Sr2CdTeO6 (P21/c): theory against experiment

Band gap
- calculated, HSE06: 3.53 eV
- calculated, DD-r2SCANH with spin-orbit coupling: 4.77 eV
- calculated, r2SCAN: 2.56 eV
- calculated, r2SCAN+rVV10: 2.61 eV
- calculated, HSEsol: 3.74 eV
- calculated, QSGW with the vertex: 5.01 eV
- calculated, an optimally tuned hybrid with spin-orbit coupling: 4.36 eV
- experiment: 3.8 eV (powder, diffuse reflectance)